Simulation summary

r²SCAN gives LuInTa2O8 (P2) an effective mass of electrons of 1.90 mₑ. PBEsol predicts that the (100) surface of TiAl2 (Cmmm) (7.8 Å film) has a surface energy γ of 1.92 J/m2. PBEsol predicts that the La<sub>Al</sub><sup>0</sup> defect in rhombohedral perovskite AlLaO<sub>3</sub> (periodic cell with 40 atoms) has a calculated max. energy gap near E<sub>F</sub> of 4.250 eV and a calculated energy separation between the highest filled and lowest empty states of 4.250 eV. In the lab, undoped AlLaO3 (R-3c) shows a band gap of 5.6 eV (single crystal, optical measurement). PBEsol predicts that RuMo3Si8 (Cmmm) has an electronic density of states near the Fermi level (within about 0.4 eV) of 0.338 states/eV per atom. PBE gives rhombohedral Ga<sub>5</sub>P<sub>3</sub>As<sub>2</sub> (R3m, #160) a length of lattice vector a of 3.960 Å, a lattice parameter c of 48.51 Å, a ρ of 4.472 g/cm^3, a mean nearest-neighbour distance of 2.403 Å and a separation of the closest pair of atoms of 2.384 Å. PBEsol predicts that sellaite (MgF<sub>2</sub>) has a ΔH<sub>f</sub> of -3.57 eV atom⁻¹. In experiments on MgF2 (P42/mnm), the formation enthalpy is -1102 kJ/mol, or -3.807 eV/atom (sellaite, 298 K). PBE+D3(BJ) predicts that the W<sub>Mo</sub><sup>0</sup> defect in trigonal MoWS<sub>2</sub>Te<sub>2</sub> (P3m1, #156) (supercell size: 24 atoms, reference: pure elements) has a defect formation enthalpy ΔH<sub>f</sub> of 0.40 eV. PBE+D2 predicts that a (11-20)-oriented wurtzite AlSb surface (P6<sub>3</sub>mc, #186) (film 10.9 angstroms in thickness) has an E<sub>vac</sub> − E<sub>VBM</sub> of 4.97 eV. When AlSb (F-43m) is measured, the ionisation energy is 5.2 eV.